DFT results

r2SCAN gives HfPt2S2Se4 (P3m1) (at 1.5 GPa) a calculated electronic band gap of 0.19 eV.
PBEsol gives TaN (#189) (ε_[11̄00] = +1%, uniaxial) a mean atomic volume of 11.3 Å³ per atom. When unstrained TaN (P-62m) is measured, the volume is 11.34 Å³/atom (diffraction).
revTPSS gives NbCoNiAl (F-43m) (remark: doubtful: the cell isn't fully relaxed; without LO-TO splitting) a highest Γ-point phonon frequency of 319 cm⁻¹.
SevenNet-0 (machine-learned potential) predicts that Pt3Ag2Cu2 (I4mm) (remark: without LO-TO splitting) has a highest Γ-point phonon frequency of 228 cm⁻¹.
B1WC gives Ca₂NbN₃ (#15) a calculated direct band gap of 3.544 eV.
PBEsol gives NbCo₄Al₃ (#139) (ε_biax = -2% in the (001) plane) a mean atomic volume of 12.0 Å³ per atom.
HSEsol+SOC gives Cd₃MgO (#221) a mean atomic volume of 19.5 Å³ per atom.
LDA predicts that CBr4 (C2/c) (at 8 GPa) has a calculated electronic band gap of 2.11 eV.
r2SCAN predicts that BaTa₂As₂O₁₁ (#166) (applied [11̄00]–[112̄0] shear of +4.5%) has an average electron effective mass of 0.68 m_e.
TPSS predicts that Sc2CoNiZn2 (Pmma) (remark: doubtful: it includes the strain energy of another functional's geometry) has a heat of formation of -0.35 eV/atom.
PBEsol gives Rh7Co (Fm-3m) (remark: not the ground state) a total magnetic moment per atom of 0.39 μ_B/atom.
PBEsol gives Cd₅OTe₄ (#119) (at 0.5 gigapascals) a harmonic mean of the directional hole effective masses of 0.709 m_e.